Calculated properties

crystal  symmetry  case  method  remark  result  experiment
LaVO2S  P4/mmm  at 4 GPa  GGA-PBEsol  -  density of electronic states g(E) within roughly 0.2 eV on either side of the Fermi level 0.594 states/eV per atom; spin polarization ratio near the Fermi energy 15.92 %  -
AuSb2GaSe5  No. 156  -  PBE+D3(BJ)  -  density of electronic states g(E) within roughly 0.2 eV on either side of the Fermi level 0.215 states/eV per atom  -
SrTi2ZrO6  No. 123  at 16 GPa  GGA-PBE  -  density of electronic states g(E) within roughly 0.2 eV on either side of the Fermi level 0.465 states/eV per atom; maximum local spin moment 0.000 Bohr magnetons  -
TaZr3C4  No. 187  -  DFT-LDA  doubtful  density of electronic states g(E) within roughly 0.2 eV on either side of the Fermi level 0.225 states/eV per atom  -
face-centered cubic platinum  -  -  GGA-PBE  -  density of electronic states g(E) within roughly 0.2 eV on either side of the Fermi level 1.879 states/eV per atom; mean Fermi speed 4.113 10⁵ m/s; modulus of rigidity (Hill average) 66.11 GPa; isotropic Young's modulus in the Voigt–Reuss–Hill (VRH) scheme 182.6 GPa; elastic stiffness constant C11 324.1 GPa; elastic stiffness constant C12 222.7 GPa  shear modulus = 63.7 GPa (single crystal, 300 K, inelastic X-ray scattering), Young's modulus = 170 GPa (fcc), C11 = 346.7 GPa (fcc, 298 K), C12 = 250.7 GPa (fcc, 298 K)
ReSnSe4  No. 187  -  PBE+D3(BJ)  -  density of electronic states g(E) within roughly 0.2 eV on either side of the Fermi level 0.529 states/eV per atom; direction-averaged Drude plasma frequency 2.242 eV; basal-plane Drude plasma energy ħω_p 2.592 eV; unscreened plasma frequency along c 1.282 eV; directionally averaged resistivity–mean free path product 28.92 10⁻¹⁶ Ω m²; bulk resistivity × MFP, basal plane 21.38 10⁻¹⁶ Ω m²  -
Sr3Ni2O5  No. 71  -  vdW-DF2  -  density of electronic states g(E) within roughly 0.2 eV on either side of the Fermi level 0.477 states/eV per atom; spin polarization ratio near the Fermi energy -57.89 %; maximum local spin moment 0.395 Bohr magnetons  -
CsCl-type AuMg  -  -  revPBE  -  density of electronic states g(E) within roughly 0.2 eV on either side of the Fermi level 0.293 states/eV per atom; mean Fermi speed 13.28 10⁵ m/s  -
CrSi2  Fm-3m  -  GGA-PBEsol  -  density of electronic states g(E) within roughly 0.2 eV on either side of the Fermi level 0.877 states/eV per atom; mean Fermi speed 3.963 10⁵ m/s; spin polarization ratio near the Fermi energy -13.62 %; maximum local spin moment 1.986 Bohr magnetons; energy relative to the P6222 phase 614.8 meV atom⁻¹  -
Sn2Si  No. 74  +1% uniaxial strain along [010]  GGA-PBE  -  density of electronic states g(E) within roughly 0.2 eV on either side of the Fermi level 0.110 states/eV per atom; strain energy 0.586 meV atom⁻¹; uniaxial stress (tension positive) 0.661 GPa  -
Pb2HfNbO6  No. 123  -  GGA-PBE  -  density of electronic states g(E) within roughly 0.2 eV on either side of the Fermi level 0.360 states/eV per atom  -
VTaO4  Cmmm  -  r²SCAN  -  density of electronic states g(E) within roughly 0.2 eV on either side of the Fermi level 0.330 states/eV per atom; spin polarization ratio near the Fermi energy 99.76 %; maximum local spin moment 1.832 Bohr magnetons  -
CoNi2Cu  No. 10  -2.4% uniaxial strain along [010]  GGA-PBE  -  density of electronic states g(E) within roughly 0.2 eV on either side of the Fermi level 1.248 states/eV per atom; mean Fermi speed 2.507 10⁵ m/s; spin polarization ratio near the Fermi energy -70.41 %; maximum local spin moment 1.654 Bohr magnetons  -
HfTi2Nb2N5  R3m  -3% uniaxial strain along [11-20]  GGA-PBEsol  -  density of electronic states g(E) within roughly 0.2 eV on either side of the Fermi level 0.374 states/eV per atom; strain energy 12.39 meV atom⁻¹; uniaxial stress (tension positive) -12.54 GPa  -
CuIn  No. 166  at 20 GPa  GGA-PBEsol  -  density of electronic states g(E) within roughly 0.2 eV on either side of the Fermi level 0.326 states/eV per atom; mean Fermi speed 11.45 10⁵ m/s  -
ZnNiPCl  No. 119  at 1.5 GPa  PW91  -  density of electronic states g(E) within roughly 0.2 eV on either side of the Fermi level 0.557 states/eV per atom  -
ZrMoN2  No. 166  -  PW91  -  density of electronic states g(E) within roughly 0.2 eV on either side of the Fermi level 0.547 states/eV per atom; mean Fermi speed 4.717 10⁵ m/s  -
NbWSe4  P-6m2  -  r²SCAN  -  density of electronic states g(E) within roughly 0.2 eV on either side of the Fermi level 0.436 states/eV per atom  -
GeZn2PSb  No. 99  -  GGA-PBEsol  -  density of electronic states g(E) within roughly 0.2 eV on either side of the Fermi level 0.332 states/eV per atom  -
K4Cd2CS2  No. 123  at 1.5 GPa  revPBE  -  density of electronic states g(E) within roughly 0.2 eV on either side of the Fermi level 0.506 states/eV per atom  -
HgPbSe2  No. 99  at 2 GPa  rVV10  doubtful  density of electronic states g(E) within roughly 0.2 eV on either side of the Fermi level 0.330 states/eV per atom; mean Fermi speed 6.623 10⁵ m/s  -
hcp magnesium  -  +3% biaxial strain in the (10-10) plane  r²SCAN  -  density of electronic states g(E) within roughly 0.2 eV on either side of the Fermi level 0.384 states/eV per atom; average in-plane stress (tensile positive) 2.131 GPa  -
TlNiSb2  No. 115  -  vdW-DF-cx  -  density of electronic states g(E) within roughly 0.2 eV on either side of the Fermi level 0.440 states/eV per atom; mean Fermi speed 4.479 10⁵ m/s  -
Fe2CoNi  No. 8  -  GGA-PBEsol  -  density of electronic states g(E) within roughly 0.2 eV on either side of the Fermi level 0.919 states/eV per atom; mean Fermi speed 2.609 10⁵ m/s; spin polarization ratio near the Fermi energy -60.07 %; maximum local spin moment 2.590 Bohr magnetons  -